r2SCAN+rVV10 gives triclinic CoSeO4·5H2O [P-1, no. 2] an energy of formation of -1.04 eV per atom.

r2SCAN predicts that cubic Ni4Ag3LaO12 [Im-3, no. 204] has an energy of formation of -1.10 eV per atom.

anisotropic Eliashberg theory in PBEsol gives orthorhombic Pd4Ca3P4 [Pmmm, no. 47] a superconducting temperature by anisotropic Eliashberg theory of 0.2 K.

r2SCAN+U predicts that trigonal V2Ga4O9 [P-3c1, no. 165] has a density of 5.89 g/cm³ and an energy above competing phases of 41 meV/atom.

r2SCAN+rVV10 gives the (11-20) surface of CdMnTe2 [R3m] an ionization potential of 5.69 eV.

r2SCAN gives HfNi5 [F-43m] an energy of formation of -0.32 eV per atom.

r2SCAN+rVV10 predicts that trigonal PrNa2CsSb2O6 [P-3, no. 147] has a volume of 19.6 Å³ per atom.

r2SCAN predicts that the (20-1) facet of monoclinic Ti8C3N2 [C2/m, no. 12] has a surface energy of 1.99 J/m².

r2SCAN gives the (312) surface of TiW7 [P4/mmm] a surface energy of 3.66 J/m².

r2SCAN+U gives monoclinic Ti6Zn3Li3O16 [P21, no. 4] a volume of 10.5 Å³ per atom.

r2SCAN gives the (01-15) surface of Dy3Ir7B2 [R-3m] a work function of 3.99 eV.

r2SCAN+rVV10 predicts that antimonselite (Sb2Se3) has a bulk modulus of 27 GPa. In experiments on Sb2Se3 (Pnma), the bulk modulus is 30 GPa (powder, pressure-volume equation of state).